Simulation summary

According to DFT-HSE06, a free-standing 2D crystal of TiMoReS6 has an electronic density of states near the Fermi level (within about 0.4 eV) of 0.115 states/eV per atom.
At the r2SCAN+rVV10 level, a Mg-for-In substitution (MgIn) (site 2 of 2) in NaScIn2Cl6 (space group R3, rhombohedral) (on 1 of 8 sublattice sites) (remark: doubtful) shows an energy of substitution of -0.34 eV.
According to DFT-PBEsol, a Ni-for-Si substitution (NiSi) in ZnSiO3 (space group Ibam, orthorhombic) (on 1 of 8 sublattice sites) has a total spin moment m_s of the cell of 4 μ_B and a maximum spin magnetic moment on a single atom of 1.982 μ_B.
According to DFT-r2SCAN, Sr3Pt4Ge2 (space group C2/m, monoclinic) has a unit-cell parameter a of 11.53 Å, a unit cell dimension b of 4.307 Å, a c lattice constant of 9.135 Å, a calculated density of 9.394 g/cc, an average nearest-neighbor distance of 2.687 Å and a β (conventional cell) of 112.1 deg.
According to DFT-PBEsol, a neutral O vacancy (VO) (site 5 of 8) in Ti3SiO8 (space group Pm, monoclinic) (pure-element reservoirs, 24-atom supercell) has a formation energy E_f of 5.29 eV.
According to SevenNet-l3i5 (machine-learned potential), a neutral S vacancy (VS) (site 1 of 3) in Ge7S3Se4 (space group Cm, monoclinic) (pure-element reservoirs, 42-atom supercell) (remark: doubtful: it relaxed to a cell whose proportions differ from the given one's by over 8%) has a formation energy E_f of 1.69 eV.
At the DFT-r2SCAN level, the (11-20) surface of RbGaSbH (space group P3m1) (6.5 Å film) shows a γ_surf of 0.39 J m-2.
At the DFT-PBEsol level, Ta3VW4(110) surface (space group P4/mmm, tetragonal) (9.0 Å thin film) shows a work function Φ of 4.81 eV.
At the DFT-r2SCAN level, LaBi2Sn3O6Br3 (space group Cm, monoclinic) shows a directional harmonic mean hole mass ⟨1/m_h*⟩⁻¹ of 1.184 m_e and a ΔE_mix vs. Fmm2 LaSnO2Br and Fmm2 BiSnO2Br of -6.988 meV per atom.
According to SG4, a Li-for-Ga substitution (LiGa) (9-fold site) in CaCo2Ga3 (space group Cmcm, orthorhombic) (on 1 of 12 sublattice sites) (remark: doubtful: it includes the strain energy of another functional's geometry) has an energy of substitution of 1.09 eV.
According to r2SCAN+rVV10, a neutral Na antisite on the Li site (NaLi) in Na2Li2SrP2 (space group R-3m, rhombohedral) (pure-element reservoirs, 49-atom supercell) has a formation energy E_f of 0.78 eV.
At the DFT-HSE06 level, a Se-for-I substitution (SeI) in a sheet of RhClI2 (on 1 of 16 sublattice sites) shows an ionization energy of 6.58 eV.
According to DSH, BaPbO2 (space group Pmc2_1, orthorhombic) has a calculated band-gap energy of 2.89 eV.
At the HSE06+D3 level, a free-standing 2D crystal of HfSHBr (space group R3m, rhombohedral) (2L) (remark: doubtful: the result may have an error that comes from the set-up or the analysis) shows a conduction-band effective mass of 2.29 m_e.
At the MACE-MPA-0 (machine-learned potential) level, YNiAu (space group P2_1/c, monoclinic) shows a formation energy per atom of -0.61 eV atom⁻¹.
At the DFT-PBEsol level, Hf6RuGa2 (space group P-62m, hexagonal) shows an electronic density of states near the Fermi level (within about 0.4 eV) of 0.939 states/eV per atom.
According to DFT (LDA), K4NaLiB2P4 (space group Cm) has a cell volume per atom of 23.9 Å3/atom.
At the DFT-r2SCAN level, CoTiO3 (space group R-3, rhombohedral) shows a formation energy per atom of -2.52 eV atom⁻¹. Experiment gives it a formation enthalpy of -1208 kJ/mol (298 K, Kubaschewski's thermochemical tables).
According to DFT-r2SCAN, BaCaAl4Se4Te4 (space group C222) (remark: doubtful: the cell and its end members may not have kept one structure) has a ΔE_mix vs. Cccm BaAl2Se2Te2 and Cccm CaAl2Se2Te2 of 2.214 meV per atom.
At the PET-OMat-S (machine-learned potential) level, a Li-for-Ca substitution (LiCa) in ordered Ba0.875Ca0.125 (space group Fm-3m, cubic) (on 1 of 4 sublattice sites) shows an energy of substitution of 0.29 eV.
At the DFT-PBEsol level, ordered ZnS0.2Se0.4Te0.4 (space group I-4m2, tetragonal) shows a Debye temperature (elastic) of 260.0 K.
According to PBE0@PBE, RbK2Cl3 (space group Immm, orthorhombic) has a calculated minimum direct band gap of 7.136 eV.
According to DFT-PBEsol, a neutral Se vacancy (VSe) (4-fold site) in Ti4MnSe8 (space group I-4m2, tetragonal) (supercell size: 26 atoms) has an electronic density of states near the Fermi level (within about 0.4 eV) of 0.640 states/eV per atom, a spin polarisation of the electronic states near the Fermi level of 4.10 %, a total spin moment m_s of the cell of 10.36 μ_B and a maximum spin magnetic moment on a single atom of 4.055 μ_B.
At the DFT-PBEsol level, face-centered cubic Zr(110) surface (7.9 Å thin film) shows a γ_surf of 1.82 J m-2. In the lab, Zr (α (hcp), P63/mmc) shows a mean surface energy of 1.9 J/m².
At the r2SCAN+rVV10 level, Nb2Au(100) surface (space group P4/nmm, tetragonal) (8.4 Å thin film) shows a γ_surf of 2.51 J m-2.
At the HSE03 level, LaMnAl11 (space group P-1, triclinic) shows an electronic density of states near the Fermi level (within about 0.4 eV) of 0.393 states/eV per atom.
According to OFR2, Rh4Zn3Sb (space group I4/mmm, tetragonal) has an electronic density of states near the Fermi level (within about 0.4 eV) of 0.278 states/eV per atom.
At the HSE03 level, Bi substituting for Mg (11-fold site) in Mg9Si5 (space group P63/m) (1 in 18) shows an electronic density of states near the Fermi level (within about 0.4 eV) of 0.149 states/eV per atom.
According to DFT-HSE06, a neutral Si vacancy (VSi) in YPd2Si (space group P6_3/mmc, hexagonal) (supercell size: 32 atoms) has an electronic density of states near the Fermi level (within about 0.4 eV) of 0.428 states/eV per atom.
At the DFT-PBEsol level, FeCoGaSi(110) surface (space group F-43m, cubic) (5.9 Å thin film) shows a γ_surf of 1.79 J m-2.
According to HSE12s, Ba2V2O7(110) surface (space group C2/m, monoclinic) (6.2 Å thin film) has an electron affinity (EA) of 1.56 eV.
According to vdW-DF, a neutral O vacancy (site 5 of 5) in H4MnPO5F (space group P-1) (24-atom cell, from the pure elements) (remark: doubtful: it includes the strain energy of another functional's geometry) has a formation energy E_f of 3.76 eV.